GeSb2Se2Te2 in R3m, sheet, 1 layer by SevenNet-l3i5 (machine-learned potential) (remark: doubtful: it includes the strain energy of another functional's geometry) → E_form -0.2 eV/atom
ordered W₀.₅Mo₀.₅Te₂ in P2₁/m by r²SCAN+D3(BJ) (remark: doubtful: it includes the strain energy of another functional's geometry) → E_form -0.2 eV/atom
CaZnCu₄O₆ in Pmm2 by MACE-MPA-0 (machine-learned potential) → mean atomic volume 12 Å^3/atom
NaCuCl₂(11-20) slab in P3m1, 8.1-Å-thick slab by HSE06 → VBM depth below vacuum 5.9 eV
Hf₃ZrS₅Se₃ in Cm by r²SCAN+D3(BJ) → mean interatomic distance between sulfur and its 3 nearest neighbouring atoms 2.550 Å
scandium(III) oxide(1 0 0) slab in C2/m, 11.3-Å-thick slab by PBEsol → VBM depth below vacuum 6.5 eV
auricupride (AuCu₃) by PBE → density of states within about 0.2 eV of the Fermi energy 0.287 states/eV per atom
PtZnGa₈(0 1 0) slab in C222, 5.8-Å-thick slab by PBE → density of states within about 0.2 eV of the Fermi energy 0.383 states/eV per atom
titanium(II) oxide(11-20) slab in P-6m2, 5.6-Å-thick slab by PBEsol → WF 3.8 eV [observed: TiO (phase not stated): work function = 4.7 eV (photoemission spectroscopy)]
BVS4 in I-4, (100) surface, 10.1 Å film by r2SCAN → EA 5.3 eV
zinc-blende AlP in F-43m, (110) surface, 9.7 Å film by PBE → EA 4.7 eV
MgSiO3 in R3c, (11-20) surface, 4.8 Å film by r²SCAN+rVV10 → VBM depth below vacuum 6.6 eV
HfSnSi2O8 in I-4m2, Al substituting for Si (site 1 of 2), 1 in 6 by PBEsol (remark: doubtful) → net spin magnetization integrated over the cell 0.488 μ_B, highest spin moment of any atom 0.039 μ_B
CsKSe in F-43m, (110) surface, 8.5 Å film by PBEsol → calculated direct band gap 1.685 eV
rock-salt indium mononitride in Fm-3m by rev-vdW-DF2 → density of states within about 0.4 eV of the Fermi energy 0.254 states/eV per atom, ω_max(Γ) of the simulation cell 453.3 cm^-1
Cs₂SrV₄O₁₂ in P4/mmm, neutral missing vanadium atom (Va_V), 38 atoms per supercell by LAK → net spin magnetization integrated over the cell 3 μ_B, highest spin moment of any atom 0.827 μ_B
4H-lead diiodide in P6₃mc by HSE06 → calculated width of the largest electronic gap close to E_F 2.898 eV, calculated energy separation between the highest filled and lowest empty states 2.898 eV [observed: PbI2 (P63mc): band gap = 2.54 eV (nanostructure, 6 nm, 4 K, band-edge exciton photoluminescence peak wavelength)]
Cd3ZnSeS3 in Pmm2, N substituting for S (next to 3 Cd and 1 Zn), 1 in 12 by PBE → substitution energy 3.7 eV
ZrSnS₄ in C2/m by PBE+D3(BJ) → E_form -1.1 eV/atom
trigonal GST147 by LDA → calculated energy separation between the highest filled and lowest empty states 0.078 eV
LaY₃Se₄ in Pm-3m by LDA → density of states within about 0.4 eV of the Fermi energy 0.496 states/eV per atom, VRH shear modulus G 34.93 GPa, isotropic Young's modulus in the Voigt–Reuss–Hill (VRH) scheme 92.81 GPa, second-order elastic constant C11 231.3 GPa, second-order elastic constant C12 19.79 GPa, second-order elastic constant C44 12.87 GPa
Na₃BN₂ in P2₁/c, neutral B self-interstitial (Bᵢ), 24-atom supercell, elemental reference states by revPBE (remark: doubtful: it includes the strain energy of another functional's geometry) → energy of formation 3.0 eV
ordered Sc₀.₅In₀.₅N(11-20) slab in R-3m, 9.9-Å-thick slab by PBE → surface energy 1.9 J/m²
ordered Hf₀.₂₅Zr₀.₇₅O₂ in I-42m, neutral O self-interstitial (Oᵢ), 24 atoms per supercell by PBE → calculated width of the largest electronic gap close to E_F 4.014 eV, calculated energy separation between the highest filled and lowest empty states 4.014 eV